Computed values

Compound	Symmetry	Case	measured	Functional	Remark	Result
O3 Pb1 Zr1	#161	compare: mixture	O3 Pb1 Zr1 (Pbam): volume 14.25 Å³/atom (300 K, diffraction)	RPBE	-	RPBE equilibrium volume 15.48 A^3/atom; RPBE enthalpy of formation ΔHf at 0 K -2.323 eV/atom
Nd1 O3 Sm1	#36	compare: mixture	-	RPBE	4f levels left out	RPBE equilibrium volume 16.16 A^3/atom; RPBE enthalpy of formation ΔHf at 0 K -3.153 eV/atom
Y3Fe2Al3O12	Ia-3d	compare: mixture	-	RPBE	-	RPBE equilibrium volume 11.91 A^3/atom; RPBE enthalpy of formation ΔHf at 0 K -2.617 eV/atom; maximum local magnetic moment (RPBE) 3.88 Bohr magnetons
Ti2RhIrBi2	P-4m2	compare: mixture	-	RPBE	-	RPBE equilibrium volume 21.20 A^3/atom; RPBE enthalpy of formation ΔHf at 0 K -0.462 eV/atom